Task: estimate the r2SCAN meta-GGA result for tetragonal CaBe2N2 [I4/mcm].
Answer: modulus of rigidity 52 GPa and E 137 GPa

Task: estimate the r²SCAN+rVV10 result for a (011) slab of orthorhombic Be2AlSbTe2 [Pmmm].
Answer: surface energy per unit area 0.22 J/m^2

Q: What does a hybrid's calculation of manganese's light (HSE06 ΔSCF on r²SCAN+U's structure, scaled to measurement) give for ZnBeF4 [P3121]?
A: The Mn²⁺ photoluminescence (PL) energy is 2.4 eV.

Task: estimate the r²SCAN+rVV10 result for a (101) slab of monoclinic TlAg3F6 [P21/c].
Answer: semilocal ionization energy 6.59 eV and χ (semilocal DFT) 6.17 eV